Calculated properties

At the PET-OMAD-S (machine-learned potential) level, ordered Ga$_{0.5}$Al$_{0.5}$P$_{0.5}$As$_{0.5}$ (R3m) (+1% (11$\bar{2}$0) biaxial strain) shows a V/N of 22 Å³/atom. At the DFT (PBE) level, Ni3HgIn (P63/mmc) shows a V/N of 15 Å³/atom. At the Stillinger-Weber (force field) level, Hg5S3Se2 (R3m) (-1% biaxial strain in the (0001) plane) shows a V/N of 26 Å³/atom. According to DFT (PBE), zinc selenide (-1% (001) biaxial strain) has a V/N of 23 Å³/atom. Experiment gives unstrained ZnSe (F-43m) a volume of 22.55 Å³/atom (diffraction). According to DFT (PBEsol), HfZrO4 (Pmmn) (-1% biaxial strain in the (001) plane) has a V/N of 11 Å³/atom. According to MACE-MPA-0 (machine-learned potential), HgMnTe$_2$ (Cm) has a V/N of 35 Å³/atom. At the PET-MAD-S 1.6 (machine-learned potential) level, WTiC$_2$ (Pmm2) shows a V/N of 11 Å³/atom. According to GFN1-xTB (tight binding), B$_2$NAs (P$\bar{4}$m2) has a V/N of 10 Å³/atom. According to PET-MAD-S 1.6 (machine-learned potential), Li4NaF5 (R-3m) has a V/N of 9 Å³/atom. According to DFT (r2SCAN), Ta2HfW2C5 (C2/m) has a V/N of 11 Å³/atom. At the MACE-MPA-0+D3(BJ) (machine-learned potential) level, TiGeO4 (Pmn21) shows a V/N of 10 Å³/atom. At the PBE+D3(BJ) level, HfPtSe$_4$ (P2/m) (+1.2% (100) biaxial strain) shows a V/N of 23 Å³/atom. At the DFT (r2SCAN) level, zincblende gallium nitride (+2% (001) biaxial strain) shows a V/N of 12 Å³/atom. In the lab, unstrained GaN (P63mc) shows a volume of 11.52 Å³/atom (diffraction). At the DFT (PBE) level, iridium monosilicide (P2$_1$3) shows a V/N of 13 Å³/atom. Measurements on IrSi (Pnma) find a volume of 13.99 Å³/atom (diffraction). At the DFT (LDA) level, GeSi2O6 (C222) shows a V/N of 14 Å³/atom. At the PBE+D3(BJ) level, potassium tritelluride (Pnma) shows a V/N of 36 Å³/atom. When it is measured, the volume is 37.70 Å³/atom (diffraction). According to PW91, bismuth tantalate (I4$_1$/a) has a V/N of 14 Å³/atom. As measured, BiTaO4 (Pnna) has a volume of 13.72 Å³/atom (diffraction). At the DFT (PBE) level, ordered W$_{0.5}$Mo$_{0.5}$ (R$\bar{3}$m) shows a V/N of 16 Å³/atom. According to PET-OMat-S (machine-learned potential), ordered K$_{0.5}$Na$_{0.5}$Cl (P$\bar{3}$m1) (+1.5% (0001) biaxial strain) has a V/N of 28 Å³/atom. At the MACE-MPA-0 (machine-learned potential) level, ScZn$_5$ (P6/mmm) shows a V/N of 16 Å³/atom. At the SevenNet-l3i5 (machine-learned potential) level, Ru6Ir (P-3m1) (at 3 GPa) shows a V/N of 14 Å³/atom. According to DFT (PBE), MnCrO$_3$ (R3) has a V/N of 10 Å³/atom. At the PET-OMat-S (machine-learned potential) level, ordered ZnS$_{0.5}$Se$_{0.5}$ (R$\bar{3}$m) shows a V/N of 18 Å³/atom. At the DFT (PBE) level, La$_2$NiZnSb$_4$ (P$\bar{4}$m2) (-1.6% (110) biaxial strain) shows a V/N of 25 Å³/atom.